With r²SCAN, we obtain for Mo2RhPt (space group Pmm2) (+1.6% biaxial strain in the (100) plane, other dimensions held) an electronic density of states near the Fermi level (within about 0.2 eV) of 0.884 states/eV per atom.
With PET-OMat-S (machine-learned potential), we obtain for Ge3Hf3N8 (space group Pm, No. 6) a lowest zone-centre optic mode frequency (negative when imaginary) of -99.51 1/cm.
With PBEsol, we obtain for In2GaAl3N6 (space group P31m, No. 157) (uniaxial strain ∥ [0001]: +2.4%) a calculated minimum direct energy gap of 1.155 eV.
Calculations on Gd2SeP (space group R-3m) with PBE yield a Fermi-surface average of vF of 4.133 10⁵ m/s and a largest atomic spin magnetic moment of 6.935 μB.
Calculations on RuNiAg2 (space group R3m, No. 160) with r²SCAN yield an electronic density of states near the Fermi level (within about 0.2 eV) of 0.930 states/eV per atom and a Fermi-surface average of vF of 3.549 10⁵ m/s.
Calculations on La2PbS4 (space group I-42d, No. 122) with PBE yield an a-axis length of 8.831 angstrom, a lattice parameter c of 8.778 angstrom, a mass density of 5.951 g/cm^3, a mean nearest-neighbour (NN) spacing of 2.923 angstrom, a d_min(Pb–first shell) of 3.003 angstrom and a longest Pb bond length in the first coordination shell of 3.180 angstrom.
With PBE, we obtain for w-BN (space group P63mc) (+1.5% biaxial strain in the (0001) plane, other dimensions held) a lowest zone-centre optic mode frequency (negative when imaginary) of 469.9 1/cm.
With PBEsol, we obtain for ZrPtSi (space group Pnma, No. 62) ((001)-plane biaxial strain: -1.5%) a volume of 15.8 Å³ per atom. Experiment gives unstrained ZrPtSi (Pnma) a volume of 16.17 Å³/atom (295 K, diffraction).
With GFN1-xTB (tight binding), we obtain for TiSSe (space group P-3m1, No. 164) (uniaxial strain ∥ [1-100]: +2%) (remark: doubtful: it relaxed to a cell whose proportions differ from the given one's by over 8%) an electronic density of states near the Fermi level (within about 0.2 eV) of 0.631 states/eV per atom, an E(ε) − E(0) of 2.335 meV/atom and a longitudinal stress in uniaxial tension (+) or compression (−) of 1.683 GPa.
Calculations on BaCaZr2O6 (space group Cmcm) with rigid-ion Morse (force field) yield a volume of 14.0 Å³ per atom.
Calculations on Nb2O5 (niobium pentoxide) (space group I4/mmm, No. 139) with MACE-MPA-0+D3(BJ) (machine-learned potential) yield an E_form of -2.51 eV/atom. In the lab, Nb2O5 (phase not stated) shows a formation enthalpy of -1900 kJ/mol (298 K).
With MACE-MPA-0 (machine-learned potential), we obtain for BaMnSb2 (space group I4/mmm, No. 139) (+1.5% [110] uniaxial strain, lateral dimensions fixed) an E(ε) − E(0) of 1.371 meV/atom and a longitudinal stress in uniaxial tension (+) or compression (−) of 0.931 GPa.
With HSE06, we obtain for LiGaSe2 (lithium gallium selenide) (space group Ima2, No. 46) (remark: doubtful: it includes the strain energy of another functional's geometry) an energy relative to the R3m ordering of -41.02 meV/atom.
Calculations on Pd4GeSi3 (space group R3, No. 146) with MACE-MPA-0 (machine-learned potential) yield an E_form of -0.38 eV/atom.
With r²SCAN, we obtain for a sheet of ScSbSTe2 (remark: doubtful) an IP of 5.32 eV.
With PBE, we obtain for Sr2HfTiO6 (space group Amm2) (-3% uniaxial strain along [010], other dimensions held) (remark: doubtful: the k-points may have missed a band edge, or a crossing of bands) an average electron effective mass of 2.42 m0.
Calculations on MgZnO2 (space group R3m, No. 160) (ε_biax = +1.5% in the (0001) plane, all other strains zero) with PBE yield a mean nearest-neighbour (NN) spacing of 2.009 angstrom, a d_min(O–first shell) of 2.007 angstrom and a longest O bond length in the first coordination shell of 2.033 angstrom.
Calculations on BaSrZr2O6 (space group Fm-3m, No. 225) ((001)-plane biaxial strain: -0.8%) with LDA yield an average electron effective mass of 0.47 m0.
With PET-OMat-S (machine-learned potential), we obtain for Pt2Ge (space group P63/mmc, No. 194) an E_form of -0.25 eV/atom.
With HSE06@PBE, we obtain for a sheet of Si3C5 (in-plane strain: -0.8%, biaxial) (remark: doubtful) an IP of 5.38 eV.
With PBE, we obtain for wurtzite cadmium telluride (under an applied pressure of 1.5 GPa) a volume change of -3.793 %.
Calculations on C15 HfZn2 with PBE (remark: without LO-TO splitting) yield a highest Γ-point phonon frequency of 276 1/cm.
With rVV10, we obtain for GeBi2Te4 (space group R-3m, No. 166) ((0001)-plane biaxial strain: -3%) (remark: without LO-TO splitting) a highest Γ-point phonon frequency of 149 1/cm. In experiments on unstrained GeBi2Te4 (R-3m), the highest zone-centre phonon is 159.8 cm⁻¹ (single crystal, 4 K, Raman scattering).
Calculations on GeSiC2 (space group P-6m2, No. 187) with LDA (remark: without LO-TO splitting) yield a highest Γ-point phonon frequency of 958 1/cm.